Calculated properties

tetragonal AsH₂O₄Tl (I4̄2d) / DFT-r2SCAN / atomic volume: 13.8 Å³ per atom
orthorhombic HfSc₃Zr₄ (Pmn2₁) / DFT-r2SCAN / atomic volume: 23.6 Å³ per atom
tetragonal Ge₂IrRuY (I4̄m2) / DFT-r2SCAN / atomic volume: 17.6 Å³ per atom
triclinic F₆SrZn (P1̄) / DFT-r2SCAN / atomic volume: 13.1 Å³ per atom
hexagonal CoHf₆Te₂ (P6̄2m) / DFT-r2SCAN / atomic volume: 20.3 Å³ per atom
NiIn2Se4 (P1) / r2SCAN+rVV10 / atomic volume: 26.0 Å³ per atom
trigonal Au₃KTe₂ (P3̄m1) / r2SCAN+rVV10 / atomic volume: 31.2 Å³ per atom
monoclinic HfNa₂S₃ (C2/m) / DFT-r2SCAN / atomic volume: 20.7 Å³ per atom
Tl5Te2Cl (I4/mcm) / r2SCAN+rVV10 / atomic volume: 32.0 Å³ per atom
orthorhombic CuSn (Pnma) / DFT-r2SCAN / atomic volume: 18.6 Å³ per atom [expt.: CuSn (P63/mmc): volume 19.33 Å³/atom (diffraction)]
monoclinic Ag₄F₁₉Zn₆ (C2) / DFT-r2SCAN / atomic volume: 13.3 Å³ per atom
monoclinic C₁₄H₁₆N₂O₄ (Pc) / r2SCAN+rVV10 / atomic volume: 8.9 Å³ per atom
orthorhombic CsF₆Pb₂Rb (Amm2) / DFT-r2SCAN / atomic volume: 21.9 Å³ per atom
tetragonal CoNi₄Zn (P4/mmm) / DFT-r2SCAN / atomic volume: 10.9 Å³ per atom
cubic GaMoRu₂ (Fm3̄m) / DFT-r2SCAN / atomic volume: 14.2 Å³ per atom
cubic F₆LiTc (Fm3̄m) / DFT-r2SCAN / atomic volume: 14.6 Å³ per atom
triclinic AlGeNi₃ (P1̄) / DFT-r2SCAN / atomic volume: 11.7 Å³ per atom
monoclinic C₈H₁₂N₂O₆ (P2₁) / r2SCAN+rVV10 / atomic volume: 8.7 Å³ per atom
Cs2AgCuF6 (I4/mmm) / DFT-r2SCAN / atomic volume: 16.3 Å³ per atom
monoclinic Li₂S₄SbTb (P2/m) / DFT-r2SCAN / atomic volume: 20.6 Å³ per atom
orthorhombic Cs₂Mn₃Te₄ (Ibam) / r2SCAN+rVV10 / atomic volume: 34.7 Å³ per atom [expt.: volume 35.18 Å³/atom (108 K, diffraction)]
monoclinic MgN₄Nb₂Sc (P2/m) / DFT-r2SCAN / atomic volume: 10.7 Å³ per atom
HoAuPb (F-43m) / DFT-r2SCAN / atomic volume: 25.7 Å³ per atom [expt.: volume 25.27 Å³/atom (diffraction)]
orthorhombic Ba₂CuTe₅Zr (Cmc2₁) / r2SCAN+rVV10 / atomic volume: 32.7 Å³ per atom
Rb2NiP2 (Cmcm) / r2SCAN+rVV10 / atomic volume: 26.2 Å³ per atom
rhombohedral Lu₃Pd₄ (R3̄) / DFT-r2SCAN / atomic volume: 19.3 Å³ per atom
tetragonal As₂BaNbRu (I4̄m2) / DFT-r2SCAN / atomic volume: 22.6 Å³ per atom
RbTl2Ga3F12 (R-3m) / DFT-r2SCAN / atomic volume: 15.6 Å³ per atom
orthorhombic CS₃Y₄ (Cmmm) / DFT-r2SCAN / atomic volume: 20.1 Å³ per atom
orthorhombic Al₈O₁₄Si (Pmc2₁) / DFT-r2SCAN / atomic volume: 11.3 Å³ per atom
trigonal AlMg₂Y₃ (P3̄m1) / DFT-r2SCAN / atomic volume: 26.0 Å³ per atom
tetragonal Mn₅V₄Zr (P4/mmm) / DFT-r2SCAN / atomic volume: 14.5 Å³ per atom